With rSCAN, we obtain for xenotime yttrium orthophosphate a mean atomic volume of 11.9 Å³ per atom. In experiments on it, the volume is 11.94 Å³/atom (diffraction).

Calculations on rock-salt SrS (Fm-3m) (+3% biaxial strain in the (111) plane) with GGA-PBEsol yield an E_strained − E_unstrained of 13.28 meV per atom and an average in-plane normal stress (+ tensile, − compressive) of 2.607 GPa.

With PET-MAD-S 1.6 (machine-learned potential), we obtain for Al₂ScInN₄ (R3̄m) an E_form of -1.19 eV/atom.

Calculations on HgInO₂ (P6₃/mmc) with GGA-PBEsol yield a mean atomic volume of 15.7 Å³ per atom.

Calculations on InAlN₂ (P3m1) with PET-MAD-S 1.6 (machine-learned potential) yield a mean atomic volume of 12.9 Å³ per atom.

With HSE06@PBE, we obtain for hexagonal trilithium antimonide (P6₃/mmc) a calculated energy gap of 0.99 eV. When Li3Sb (P63/mmc) is measured, the band gap is 1.0 eV (hexagonal, n-type photocathode).

Calculations on Li₂AuIn (F4̄3m) with PET-OMAD-S (machine-learned potential) yield a modulus of rigidity (Hill average) of 19.85 GPa, a Hill-averaged Young's modulus of 53.71 GPa, an elastic stiffness constant C11 of 69.47 GPa, an elastic stiffness constant C12 of 56.49 GPa, an elastic stiffness constant C44 of 40.09 GPa and a Hill-averaged Poisson ratio of 0.353.

With GGA-PBEsol, we obtain for rhombohedral aluminium carbide (+2.25% uniaxial strain along [0001]) a lattice constant a of 3.330 Å, a lattice parameter c of 25.55 Å, a ρ_calc of 2.923 g/cm^3, an average distance from each atom to its closest neighbor of 1.984 Å, a minimum first-shell coordination distance d_min of Al of 1.951 Å and a longest Al bond length in the first coordination shell of 2.223 Å. When unstrained Al4C3 (hexagonal, R-3m) is measured, the density is 2.95 g/cm³ (298 K). When unstrained Al4C3 (rhombohedral, R-3m) is measured, a = 3.325, c = 24.94 Å.